Task: estimate the PET-OMAD-S (machine-learned potential) result for tetragonal PZT 50/50 [P4mm] (ordering with P4mm symmetry, 67% of pairs unlike).
Answer: volume per atom 13.5 Å³/atom

Task: estimate the PBE+D3(BJ) result for hexagonal WMoP2Cl2 [P-6m2] (under 3 GPa).
Answer: volume per atom 16.1 Å³/atom

Q: What does GGA-PBE give for tetragonal TiNiSi2 [P4/mmm]?
A: The volume per atom is 12.9 Å³/atom.

Q: What does LDA give for trigonal ordered HgS0.5Te0.5 [P3m1] (-2% (0001) biaxial strain)?
A: The volume per atom is 28.4 Å³/atom.

Q: What does PET-OMat-S (machine-learned potential) give for NiAg3 [P4/mmm]?
A: The volume per atom is 15.9 Å³/atom.

Task: estimate the SevenNet-0 (machine-learned potential) result for LiVAsO5 [Pnma] (+1.5% uniaxial strain along [100]).
Answer: volume per atom 12.0 Å³/atom
As measured, unstrained LiVAsO5 (Pnma) has a volume of 11.39 Å³/atom (diffraction).

Task: estimate the TPSS result for HfTaC2 [P4/mmm].
Answer: volume per atom 11.8 Å³/atom

Task: estimate the GGA-PBE result for hexagonal niobium arsenide [P-6m2].
Answer: volume per atom 17.8 Å³/atom
Experimentally, NbAs (I41md) has a volume of 17.39 Å³/atom (diffraction).

Task: estimate the GGA-PBE result for monoclinic LaYTa2O8 [C2] (+1.5% (001) biaxial strain).
Answer: volume per atom 13.5 Å³/atom

Q: What does r2SCAN+rVV10 give for monoclinic K2MgSnF6 [C2/m]?
A: The volume per atom is 15.0 Å³/atom.

Q: What does r2SCAN+rVV10 give for tetragonal InGa5Sc2N8 [P-42m] (uniaxial strain ε = +2% along [001])?
A: The volume per atom is 12.6 Å³/atom.

Q: What does GGA-PBEsol give for tetragonal Sn5OS4 [I4/mmm]?
A: The volume per atom is 22.1 Å³/atom.